First-principles data

Crystal, Symmetry, System, Functional, Remark, Result, experiment
YZnAsO, "R-3m, #166", -, HSE06, -, cell parameter a 3.957 Å; lattice parameter c 30.92 Å; theoretical density 5.826 g/cm^3; nearest-neighbor distance averaged over all atoms 2.324 Å, -
Sr4ZnIn, "P4/mmm, #123", uniaxial strain ε = +2.4% along [001], r2SCAN, -, cell parameter a 3.984 Å; lattice parameter c 14.92 Å; theoretical density 3.721 g/cm^3; nearest-neighbor distance averaged over all atoms 3.439 Å; distance from zinc to the closest atom in its first coordination shell 3.382 Å; maximum distance from Zn to its first-shell neighbors 3.382 Å, -
NiB, "C2/m, #12", -, r2SCAN, -, cell parameter a 4.771 Å; lattice constant b 2.756 Å; lattice parameter c 5.533 Å; theoretical density 6.627 g/cm^3; nearest-neighbor distance averaged over all atoms 1.894 Å; Ni–neighbour distance averaged over the 4 closest atoms 2.000 Å, "NiB (CrB type, Cmcm): density 7.13 g/cm³"
Ba5SrS2Se4, "C2/m, #12", -, HSE06, -, cell parameter a 23.89 Å; lattice constant b 4.595 Å; lattice parameter c 7.963 Å; theoretical density 4.653 g/cm^3; nearest-neighbor distance averaged over all atoms 3.215 Å; angle between the a and c axes of the conventional cell 109.5 degrees, -
Sc2S3, "R-3, #148", -, r2SCAN, -, cell parameter a 6.424 Å; lattice parameter c 18.25 Å; theoretical density 2.842 g/cm^3; nearest-neighbor distance averaged over all atoms 2.549 Å, Sc2S3 (Fddd): density 2.91 g/cm³
TaAs, "I41md, #109", external pressure of 8 GPa, PBEsol, -, cell parameter a 3.399 Å; lattice parameter c 11.38 Å; theoretical density 12.93 g/cm^3; nearest-neighbor distance averaged over all atoms 2.564 Å; distance from tantalum to the closest atom in its first coordination shell 2.564 Å; maximum distance from Ta to its first-shell neighbors 2.575 Å, "TaAs (I41md) at ambient pressure: a = 3.431, c = 11.625 Å"
Au2GeS3, "Cc, #9", -, PBEsol, -, cell parameter a 6.742 Å; lattice constant b 11.95 Å; lattice parameter c 6.668 Å; theoretical density 7.217 g/cm^3; nearest-neighbor distance averaged over all atoms 2.278 Å; angle between the a and c axes of the conventional cell 105.3 degrees, -
Y2ScInO, "P4/mmm, #123", -, r2SCAN, -, cell parameter a 4.805 Å; lattice parameter c 4.422 Å; theoretical density 5.751 g/cm^3; nearest-neighbor distance averaged over all atoms 2.498 Å, -
K2FeGeTe4, "I-42m, #121", uniaxial strain ε = +0.5% along [001], r2SCAN, -, cell parameter a 8.585 Å; lattice parameter c 7.157 Å; theoretical density 4.515 g/cm^3; nearest-neighbor distance averaged over all atoms 2.876 Å; distance from germanium to the closest atom in its first coordination shell 2.656 Å; maximum distance from Ge to its first-shell neighbors 2.656 Å, -
Nb5Ni, Cmmm, -, r2SCAN, -, cell parameter a 4.571 Å; lattice constant b 13.32 Å; lattice parameter c 3.303 Å; theoretical density 8.640 g/cm^3; nearest-neighbor distance averaged over all atoms 2.723 Å; distance from nickel to the closest atom in its first coordination shell 2.721 Å, -
TiSnS2Te2, P3m1, -, r2SCAN+D3(BJ), -, cell parameter a 3.704 Å; lattice parameter c 12.77 Å; theoretical density 5.318 g/cm^3; nearest-neighbor distance averaged over all atoms 2.668 Å, -
In3Al2P5, I-4m2, +1% biaxial strain in the (001) plane, r2SCAN, -, cell parameter a 4.090 Å; lattice parameter c 28.39 Å; theoretical density 3.869 g/cm^3; nearest-neighbor distance averaged over all atoms 2.475 Å; distance from indium to the closest atom in its first coordination shell 2.541 Å; maximum distance from In to its first-shell neighbors 2.551 Å, -
SrInGe, "C2/m, #12", -, r2SCAN, -, cell parameter a 11.63 Å; lattice constant b 4.412 Å; lattice parameter c 7.688 Å; theoretical density 5.600 g/cm^3; nearest-neighbor distance averaged over all atoms 2.921 Å; angle between the a and c axes of the conventional cell 124.2 degrees, -
ScPt2In, "P4/mmm, #123", -, PBEsol, -, cell parameter a 3.435 Å; lattice parameter c 5.865 Å; theoretical density 13.20 g/cm^3; nearest-neighbor distance averaged over all atoms 2.834 Å, -
hexagonal H4NF, -, external pressure of 6 GPa, HSE06, -, cell parameter a 4.460 Å; theoretical density 1.249 g/cm^3; nearest-neighbor distance averaged over all atoms 1.121 Å; distance from nitrogen to the closest atom in its first coordination shell 1.032 Å; maximum distance from N to its first-shell neighbors 1.036 Å; volume change -18.69 %, "H4NF (hP4, P63mc) at ambient pressure: a = 4.44 Å; H4NF (hexagonal, P63mc) at ambient pressure: density 1.009 g/cm³"
SnGeBi2Te5, "R3m, #160", uniaxial strain ε = +0.8% along [1-100], r2SCAN+rVV10, -, cell parameter a 4.347 Å; lattice parameter c 54.81 Å; theoretical density 6.961 g/cm^3; nearest-neighbor distance averaged over all atoms 3.004 Å; distance from tin to the closest atom in its first coordination shell 2.964 Å; maximum distance from Sn to its first-shell neighbors 2.972 Å, -
Ru2Ni4AlGe5, "I4/mmm, #139", -, r2SCAN, -, cell parameter a 4.230 Å; lattice parameter c 17.07 Å; theoretical density 8.992 g/cm^3; nearest-neighbor distance averaged over all atoms 2.525 Å, -
LiPbSb, "P4/nmm, #129", -, PBEsol, -, cell parameter a 4.659 Å; lattice parameter c 6.903 Å; theoretical density 7.444 g/cm^3; nearest-neighbor distance averaged over all atoms 2.918 Å, -
RbScTe2, "R-3m, #166", uniaxial strain ε = +1% along [1-100], r2SCAN, -, cell parameter a 4.362 Å; lattice parameter c 25.27 Å; theoretical density 4.643 g/cm^3; nearest-neighbor distance averaged over all atoms 3.134 Å; distance from tellurium to the closest atom in its first coordination shell 2.971 Å; maximum distance from Te to its first-shell neighbors 2.985 Å, -
ZnTe, "P6422, #181", -, HSE06, -, cell parameter a 4.313 Å; lattice parameter c 9.730 Å; theoretical density 6.133 g/cm^3; nearest-neighbor distance averaged over all atoms 2.698 Å; distance from zinc to the closest atom in its first coordination shell 2.698 Å; maximum distance from Zn to its first-shell neighbors 2.698 Å, "ZnTe (cubic, F-43m): density 5.636 g/cm³ (single crystal, 298 K)"
TaNbAsP, "Pmm2, #25", -, r2SCAN, -, cell parameter a 3.385 Å; lattice constant b 3.394 Å; lattice parameter c 11.60 Å; theoretical density 9.467 g/cm^3; nearest-neighbor distance averaged over all atoms 2.563 Å, -
WMoSe4, "Cm, #8", external pressure of 6 GPa, HSE06+D3, -, cell parameter a 12.34 Å; lattice constant b 3.218 Å; lattice parameter c 5.573 Å; theoretical density 9.041 g/cm^3; nearest-neighbor distance averaged over all atoms 2.489 Å; distance from tungsten to the closest atom in its first coordination shell 2.487 Å, -
Mg2Cu3S4Te, "R3m, #160", uniaxial strain ε = +1.5% along [0001], r2SCAN, -, cell parameter a 3.823 Å; lattice parameter c 49.92 Å; theoretical density 3.903 g/cm^3; nearest-neighbor distance averaged over all atoms 2.348 Å; distance from tellurium to the closest atom in its first coordination shell 2.745 Å; maximum distance from Te to its first-shell neighbors 2.923 Å, -
B2Cl3I3, "P-6, #174", external pressure of 1 GPa, HSE06+D3, -, cell parameter a 6.759 Å; lattice parameter c 6.625 Å; theoretical density 3.223 g/cm^3; nearest-neighbor distance averaged over all atoms 1.917 Å; distance from iodine to the closest atom in its first coordination shell 2.101 Å; maximum distance from I to its first-shell neighbors 2.101 Å, -
Ga5PBi2Sb2, R3m, -, r2SCAN, -, cell parameter a 4.306 Å; lattice parameter c 52.80 Å; theoretical density 6.116 g/cm^3; nearest-neighbor distance averaged over all atoms 2.588 Å, -
Sc10CuAu, "I4/mmm, #139", -, r2SCAN, doubtful: two programs disagree under PBEsol, cell parameter a 4.683 Å; lattice parameter c 25.23 Å, -
TlHGeF6, "P1, #1", -, PBEsol, doubtful, cell parameter a 4.679 Å; lattice constant b 5.696 Å; lattice parameter c 5.723 Å, -
In3Al3P2Sb4, "P3m1, #156", -, r2SCAN, -, cell parameter a 4.339 Å; lattice parameter c 21.38 Å; theoretical density 4.642 g/cm^3; nearest-neighbor distance averaged over all atoms 2.601 Å, -
rock-salt ScS, Fm-3m, -, r2SCAN, -, cell parameter a 5.208 Å; theoretical density 3.621 g/cm^3; nearest-neighbor distance averaged over all atoms 2.604 Å; distance from sulfur to the closest atom in its first coordination shell 2.604 Å; maximum distance from S to its first-shell neighbors 2.604 Å, "a = 5.192 Å (NaCl type), density 3.66 g/cm³ (x-ray)"
BiTeF, "P63mc, #186", -, r2SCAN, -, cell parameter a 4.174 Å; lattice parameter c 11.10 Å; theoretical density 7.053 g/cm^3; nearest-neighbor distance averaged over all atoms 2.699 Å, -
AuRhTe2, R-3m, -, PBEsol, -, cell parameter a 3.966 Å; lattice parameter c 23.22 Å; theoretical density 8.745 g/cm^3; nearest-neighbor distance averaged over all atoms 2.587 Å, -
CuAuAl2S4, "I-4, #82", -, r2SCAN, -, cell parameter a 5.442 Å; lattice parameter c 10.56 Å; theoretical density 4.701 g/cm^3; nearest-neighbor distance averaged over all atoms 2.299 Å, -